formula & symmetry & functional & result & experiment \\
\hline
KHgCl3 & Pm-3m & vdW-DF-cx & Poisson's ratio (Voigt–Reuss–Hill average) 0.364; longitudinal sound speed in the polycrystalline material 3.895 km/s; transverse wave speed cT in a polycrystalline solid 1.802 km/s; ΘD (elastic) 198.6 K & - \\
rock-salt PbTe & Fm-3m & PBE & Poisson's ratio (Voigt–Reuss–Hill average) 0.245; longitudinal sound speed in the polycrystalline material 3.028 km/s; transverse wave speed cT in a polycrystalline solid 1.760 km/s; ΘD (elastic) 177.3 K & Poisson's ratio 0.27 (cubic, polycrystal, 293 K), longitudinal speed of sound 2900 m/s (NaCl type), transverse speed of sound 1600 m/s (NaCl type), Debye temperature 130 K (calorimetric, average over 20-260 K) \\
indium phosphide & - & PBEsol & Poisson's ratio (Voigt–Reuss–Hill average) 0.291; Vickers hardness (empirical model) 4.885 GPa; longitudinal sound speed in the polycrystalline material 4.801 km/s; transverse wave speed cT in a polycrystalline solid 2.605 km/s; ΘD (elastic) 294.4 K & Poisson's ratio 0.369 (zincblende, 300 K, stress and strain within {111} plane; derived from measured elastic constants, ultrasonic wave velocity), Vickers hardness 435 kgf/mm² (sphalerite, square pyramid, H50 load), longitudinal speed of sound 5.13 km/s, transverse speed of sound 3.08 km/s, Debye temperature 420 K (cubic, 300 K) \\
half-Heusler ScNiBi & - & PBEsol & Poisson's ratio (Voigt–Reuss–Hill average) 0.252; longitudinal sound speed in the polycrystalline material 4.518 km/s; transverse wave speed cT in a polycrystalline solid 2.601 km/s; ΘD (elastic) 319.2 K & - \\
LaIn3 & Pm-3m & PBE+D3 & Poisson's ratio (Voigt–Reuss–Hill average) 0.261; longitudinal sound speed in the polycrystalline material 3.542 km/s; transverse wave speed cT in a polycrystalline solid 2.014 km/s; ΘD (elastic) 222.6 K & Debye temperature 170 K (AuCu3 type, calorimetric, fit to heat capacity over 7-300 K) \\
zinc-blende cadmium sulfide & F-43m & PBEsol & Poisson's ratio (Voigt–Reuss–Hill average) 0.364; longitudinal sound speed in the polycrystalline material 4.177 km/s; transverse wave speed cT in a polycrystalline solid 1.930 km/s; ΘD (elastic) 222.2 K & CdS (P63mc): longitudinal speed of sound 4.25 km/s (single crystal, low temperature, resonant Brillouin scattering); CdS (hexagonal, P63mc): Poisson's ratio 0.38 (polycrystal, 293 K); CdS (hexagonal, point group 6mm, P63mc): transverse speed of sound 1800 m/s (single crystal, shear mode); CdS (wurtzite, P63mc): Debye temperature 215 K (calorimetric, low-temperature limit) \\
antiperovskite Ca3NSb & - & LDA & Poisson's ratio (Voigt–Reuss–Hill average) 0.175; longitudinal sound speed in the polycrystalline material 6.035 km/s; transverse wave speed cT in a polycrystalline solid 3.787 km/s; ΘD (elastic) 446.8 K & - \\
cubic cesium lead bromide & - & PBEsol & Poisson's ratio (Voigt–Reuss–Hill average) 0.323; longitudinal sound speed in the polycrystalline material 2.643 km/s; transverse wave speed cT in a polycrystalline solid 1.350 km/s; ΘD (elastic) 130.9 K & - \\
cubic diamond (carbon) & - & PBEsol & Poisson's ratio (Voigt–Reuss–Hill average) 0.077; Vickers hardness (empirical model) 79.81 GPa; longitudinal sound speed in the polycrystalline material 18.02 km/s; transverse wave speed cT in a polycrystalline solid 12.20 km/s; ΘD (elastic) 2229 K & Poisson's ratio 0.07 (diamond, 298 K), Vickers hardness 10060 kgf/mm² (diamond, 298 K), longitudinal speed of sound 18000 m/s (diamond, average value), transverse speed of sound 12300 m/s (diamond), Debye temperature 1860 K (diamond) \\
perovskite KMgF3 & Pm-3m & PBEsol & Poisson's ratio (Voigt–Reuss–Hill average) 0.235; longitudinal sound speed in the polycrystalline material 6.574 km/s; transverse wave speed cT in a polycrystalline solid 3.867 km/s; ΘD (elastic) 546.6 K & Poisson's ratio 0.233 (perovskite, single crystal, 293 K, Hill average of single-crystal constants, ultrasonic pulse), longitudinal speed of sound 6.669 km/s (perovskite, single crystal, 293 K, Hill average of single-crystal constants, ultrasonic pulse), transverse speed of sound 3.938 km/s (perovskite, single crystal, 298 K, Hill average of single-crystal constants, ultrasonic pulse), Debye temperature 556.5 K (cubic perovskite, 293 K, from elastic constants, from room-temperature elastic constants, Hill average, ultrasonic pulse) \\
niobium iron antimonide half-Heusler & - & r2SCAN+rVV10 & Poisson's ratio (Voigt–Reuss–Hill average) 0.286; longitudinal sound speed in the polycrystalline material 5.896 km/s; transverse wave speed cT in a polycrystalline solid 3.228 km/s; ΘD (elastic) 415.0 K & Debye temperature 375 K (polycrystal, calorimetric, C/T vs T² fit below 11 K) \\
zinc-blende aluminum nitride & - & optB86b-vdW & Poisson's ratio (Voigt–Reuss–Hill average) 0.246; Vickers hardness (empirical model) 18.36 GPa; longitudinal sound speed in the polycrystalline material 10.59 km/s; transverse wave speed cT in a polycrystalline solid 6.145 km/s; ΘD (elastic) 925.1 K & AlN (P63mc): Poisson's ratio 0.25 (ceramic, hot-pressed), Vickers hardness 1225 kgf/mm² (approximate value), Debye temperature 1150 K (298 K); AlN (wurtzite, P63mc): longitudinal speed of sound 10127 m/s, transverse speed of sound 6333 m/s \\